How well do first-principles methods describe C10H10Br4Cl2N2O2U (P-1)?

Volume
- calculated, r²SCAN+rVV10: 15.05 Å³/atom
- measured: 15.84 Å³/atom (293 K, diffraction)